DFT results

InGaS2 in R3m was studied in PBE+D3(BJ), where its lattice constant a equals 3.723 Å and its lattice constant c equals 23.63 Å.
Within PBE, a Cl-on-Te substitution (Cl_{Te}) in ordered Cd0.5Hg0.5Se0.5Te0.5 in Pmm2, No. 25 (dopant: Cl, 25%) is found to have a lattice constant a of 4.528 Å, a lattice constant b of 4.584 Å, a lattice constant c of 6.553 Å, a mean distance from the doped site to its 4 nearest neighbours of 3.088 Å and a change in volume per atom of 1.855 %.
Within PBE, In5AlP2As4 in Pm, No. 6 is found to have a lattice constant a of 7.397 Å, a lattice constant b of 4.257 Å and a lattice constant c of 10.46 Å.
A Si-on-Ga substitution (Si_{Ga}) in ordered In0.5Ga0.5N in P-4m2, No. 115 (-2% (001) epitaxial strain, dopant fraction 1/8) was studied in PBE, where its lattice constant a equals 3.312 Å, its lattice constant c equals 4.926 Å, its mean distance from the doped site to its 4 nearest neighbours equals 1.797 Å and its change in volume per atom equals -0.338 %.
Within PBEsol, a N-on-O substitution (N_{O}) (next to 2 Ti) in Ba3ZrTi2O9 in Cmm2, No. 35 (1-in-18 replacement) is found to have a lattice constant a of 5.706 Å, a lattice constant b of 17.09 Å, a lattice constant c of 4.188 Å, a mean distance from the doped site to its 2 nearest neighbours of 2.030 Å and a change in volume per atom of 0.840 %.
Within PBEsol, Ge2N2O in Cmc2_1, No. 36 is found to have a lattice constant a of 9.375 Å, a lattice constant b of 5.795 Å, a lattice constant c of 5.143 Å, a density of 4.499 g/cm³, a mean distance to the nearest neighbour of 1.804 Å and a shortest distance between two atoms of 1.782 Å. Experiment gives it a = 9.312, b = 5.755, c = 5.105 Å (time-of-flight neutron diffraction, on the paper's own axes).
indium monosulfide in Pnnm, No. 58 was studied in r2SCAN, where its lattice constant a equals 4.707 Å, its lattice constant b equals 10.66 Å and its lattice constant c equals 3.963 Å. When it is measured, a = 4.443, b = 10.642, c = 3.94 Å (diffraction, on the paper's own axes).
Within PBEsol, a two-dimensional structure of Ga3Te2Se is found to have a lattice constant a of 3.970 Å, a lattice constant b of 22.97 Å, a mean distance to the nearest neighbour of 2.503 Å, a height between the outermost atoms of 5.506 Å and a mean distance from Se to its 3 nearest neighbours of 2.498 Å.
Within rVV10, CoPd5I2 in I4/mmm is found to have a lattice constant a of 4.053 Å, a lattice constant c of 20.26 Å, a density of 8.432 g/cm³, a mean distance to the nearest neighbour of 2.751 Å and a mean spacing of the layers of 10.13 Å.
Within PBE, ordered Sc0.8In0.2N in I4/m, No. 87 is found to have a lattice constant a of 7.207 Å, a lattice constant c of 4.545 Å, a density of 5.130 g/cm³, a mean distance to the nearest neighbour of 2.210 Å and a shortest distance between two atoms of 2.195 Å.
V6FeNi in Pm-3, No. 200 was studied in PBE, where its lattice constant a equals 4.658 Å.
Within PBE, ordered Si0.5Ge0.25Sn0.25 in P3m1, No. 156 is found to have a lattice constant a of 4.115 Å, a lattice constant c of 6.800 Å, a density of 4.122 g/cm³, a mean distance to the nearest neighbour of 2.485 Å and a shortest distance between two atoms other than H of 2.440 Å.
Within r2SCAN, fergusonite yttrium niobate is found to have a lattice constant a of 7.080 Å, a lattice constant b of 10.98 Å and a lattice constant c of 5.092 Å. Experiment gives it a = 7.645, b = 10.999, c = 5.317 Å (structure refinement by Weitzel & Schröcke, on the paper's own axes).
Na3Ag2F5 in Immm, No. 71 was studied in PBE, where its lattice constant a equals 3.378 Å, its lattice constant b equals 4.851 Å and its lattice constant c equals 17.43 Å.
Within PBE, layered LiCoO2 in R-3m is found to have a lattice constant a of 2.848 Å and a lattice constant c of 14.01 Å. In the lab, it shows a = 2.816, c = 14.08 Å (HT-LCO, layered).
Within PBEsol, a N-on-C substitution (N_{C}) in VNbC2 in P-6m2, No. 187 (1-in-18 replacement) is found to have a lattice constant a of 2.928 Å, a lattice constant c of 5.482 Å, a mean distance from the doped site to its 6 nearest neighbours of 2.169 Å and a change in volume per atom of -0.426 %.
B substituting for C (site 2 of 4) in Ta3NbC2 in P2/m (6.25% B) was studied in r2SCAN, where its lattice constant a equals 5.407 Å, its lattice constant b equals 3.121 Å, its lattice constant c equals 9.923 Å, its mean distance from the doped site to its 6 nearest neighbours equals 2.221 Å and its change in volume per atom equals 0.364 %.
Si2CGe in P3m1, No. 156 was studied in r2SCAN, where its lattice constant a equals 3.466 Å and its lattice constant c equals 11.73 Å.
potassium triselenide in Cmc2_1, No. 36 was studied in LDA, where its lattice constant a equals 7.350 Å, its lattice constant b equals 10.15 Å, its lattice constant c equals 7.242 Å, its density equals 3.873 g/cm³, its mean distance to the nearest neighbour equals 2.733 Å and its shortest distance between two atoms equals 2.421 Å. As measured, it has a = 7.692, b = 10.408, c = 7.717 Å (diffraction, on the paper's own axes) and a density of 3.31 g/cm³ (directly measured, not X-ray density).
Within PBEsol, F substituting for O (next to 3 In and 1 Mg) in MgCdIn4O8 in F-43m (12.5% F) is found to have a lattice constant a of 9.206 Å, a mean distance from the doped site to its 4 nearest neighbours of 2.377 Å and a change in volume per atom of 3.909 %.
A vanadium-on-Mo substitution in wolframite-type manganese molybdate in P2/c, No. 13 (1-in-4 replacement) was studied in PBEsol, where its lattice constant a equals 4.554 Å, its lattice constant b equals 5.575 Å, its lattice constant c equals 4.875 Å, its mean distance from the doped site to its 6 nearest neighbours equals 1.919 Å and its change in volume per atom equals -4.027 %.
Within PBEsol, a Ge-on-Al substitution (Ge_{Al}) in delafossite cuprous aluminate in R-3m, No. 166 (+0.8% (0001) epitaxial strain, dopant fraction 1/7) is found to have a lattice constant a of 2.874 Å, a lattice constant c of 17.16 Å, a mean distance from the doped site to its 6 nearest neighbours of 1.946 Å and a change in volume per atom of 1.622 %.
A N-on-C substitution (N_{C}) (5-fold site) in rhombohedral aluminum carbide in R-3m, No. 166 (+1.5% (0001) epitaxial strain, dopant fraction 1/12) was studied in PBEsol, where its lattice constant a equals 3.389 Å, its lattice constant c equals 24.68 Å, its mean distance from the doped site to its 5 nearest neighbours equals 2.054 Å and its change in volume per atom equals -0.995 %.
Within PBEsol, an O-on-N substitution (O_{N}) (next to 4 Hf, 1 Ti and 1 Zr) in ordered Hf0.5Zr0.25Ti0.25N in Cmmm, No. 65 (dopant: O, 12.5%) is found to have a lattice constant a of 6.284 Å, a lattice constant b of 8.902 Å, a lattice constant c of 3.142 Å, a mean distance from the doped site to its 6 nearest neighbours of 2.287 Å and a change in volume per atom of 0.122 %.